Calculated properties

[PET-OMat-S (machine-learned potential)] Ga4Al2P3Sb2As (R3): isotropic shear modulus μ (Hill approximation) = 36.24 GPa, Young's modulus (Voigt–Reuss–Hill average) = 90.65 GPa, stiffness matrix element C11 = 113.4 GPa, stiffness matrix element C12 = 40.22 GPa, stiffness matrix element C13 = 26.92 GPa, stiffness matrix element C33 = 130.8 GPa
[PET-OMat-S (machine-learned potential)] Rh6NiPt (Cmmm): isotropic shear modulus μ (Hill approximation) = 127.5 GPa, Young's modulus (Voigt–Reuss–Hill average) = 324.9 GPa, maximum zone-centre vibrational frequency of the computational cell = 243.9 cm^-1, mixing energy relative to Rh3Ni and Rh3Pt in the I4/mmm structure = 8.783 meV per atom, polycrystalline Poisson's ratio ν (Hill average) = 0.274, longitudinal sound velocity v_l (polycrystalline) = 5.608 km s⁻¹
[PET-MAD-S 1.6 (machine-learned potential)] Cs2HgBr (Cmcm): isotropic shear modulus μ (Hill approximation) = 4.91 GPa, Young's modulus (Voigt–Reuss–Hill average) = 12.23 GPa, polycrystalline Poisson's ratio ν (Hill average) = 0.245, longitudinal sound velocity v_l (polycrystalline) = 1.805 km s⁻¹, polycrystalline transverse sound velocity = 1.049 km s⁻¹, Debye temperature from elastic constants = 93.54 K
[DFT (PBEsol)] K2InCl3 (Immm): isotropic shear modulus μ (Hill approximation) = 8.56 GPa, Young's modulus (Voigt–Reuss–Hill average) = 22.48 GPa, polycrystalline Poisson's ratio ν (Hill average) = 0.314, longitudinal sound velocity v_l (polycrystalline) = 3.412 km s⁻¹, polycrystalline transverse sound velocity = 1.778 km s⁻¹, Debye temperature from elastic constants = 189.4 K
[DFT (LDA)] Ca3PBr2Cl (P4/mmm): isotropic shear modulus μ (Hill approximation) = 29.06 GPa, Young's modulus (Voigt–Reuss–Hill average) = 72.13 GPa, mixing energy relative to Ca3PBr3 and Ca3PCl3 in the Pm-3m structure = 4.847 meV per atom, polycrystalline Poisson's ratio ν (Hill average) = 0.241, longitudinal sound velocity v_l (polycrystalline) = 5.188 km s⁻¹, polycrystalline transverse sound velocity = 3.030 km s⁻¹
[r²SCAN+D3(BJ)] Sb2Te3 (C2/m): isotropic shear modulus μ (Hill approximation) = 19.77 GPa, Young's modulus (Voigt–Reuss–Hill average) = 48.66 GPa, polycrystalline Poisson's ratio ν (Hill average) = 0.230; vs measured: Sb2Te3 (R-3m): shear modulus = 18 GPa (polycrystal, 300 K, resonant ultrasound), Young's modulus = 45 GPa (polycrystal, 300 K, resonant ultrasound)
[rigid-ion Morse (force field)] Mg2GeO4 (Pbam): isotropic shear modulus μ (Hill approximation) = 94.17 GPa, Young's modulus (Voigt–Reuss–Hill average) = 239.8 GPa, polycrystalline Poisson's ratio ν (Hill average) = 0.273, longitudinal sound velocity v_l (polycrystalline) = 8.252 km s⁻¹, polycrystalline transverse sound velocity = 4.609 km s⁻¹, Debye temperature from elastic constants = 711.1 K; vs measured: Mg2GeO4 (olivine structure, Pnma): longitudinal speed of sound = 7.31 km/s (polycrystal, bulk density 4.038 g/cm3), transverse speed of sound = 4.16 km/s (polycrystal, bulk density 4.038 g/cm3); Mg2GeO4 (spinel, Fd-3m): shear modulus = 110 GPa (single crystal, 298 K)
[SevenNet-0 (machine-learned potential)] CsKRhF6 (P3m1) (remark: doubtful: it relaxed to a cell whose proportions differ from the given one's by over 8%): isotropic shear modulus μ (Hill approximation) = 5.01 GPa, Young's modulus (Voigt–Reuss–Hill average) = 13.35 GPa, maximum zone-centre vibrational frequency of the computational cell = 539.4 cm^-1, mixing energy relative to Cs2RhF6 and K2RhF6 in the P-3m1 structure = 6.916 meV per atom, polycrystalline Poisson's ratio ν (Hill average) = 0.332, longitudinal sound velocity v_l (polycrystalline) = 2.293 km s⁻¹